DFT results

According to DFT (r2SCAN), Ba4AgHgGeSb (space group R3m) has a K0 of 30 GPa. According to DFT-PBEsol, cubic In₂Hg₃ (space group I-43d) has a volume per atom of 26.6 Å3/atom. According to DFT (r2SCAN), Sr7Ru3O13 (space group Pbam) has an E_f of -2.40 eV atom⁻¹. According to DFT-PBEsol, tetragonal HfLuN₂ (space group I4₁/amd) has a theoretical density of 13.16 g/cm³, a signed distance to the hull of all other phases (positive above) of 22 meV atom⁻¹ and a total DOS at the Fermi energy of 0.22 per eV per atom. According to DD-r2SCANH with spin-orbit coupling, CdI2-type tin diselenide has a calculated band-gap energy of 1.35 eV. Measurements on SnSe2 (P-3m1) find a band gap of 1.23 eV (piezoreflectance and absorption). According to DFT (r2SCAN), trigonal Ga₂Ru₂FeMn (space group P-3m1) has an E_f of -0.24 eV atom⁻¹. At the r2SCAN+U level, rhombohedral Co₂BaSb₂O₈ (space group R-3) shows a calculated band-gap energy of 1.51 eV. At the DFT (r2SCAN) level, Al2O3 (space group Cm) shows a static dielectric constant ε0 of 7.4. Measurements on Al2O3 (α, R-3c) find a static permittivity of 10 (ceramic).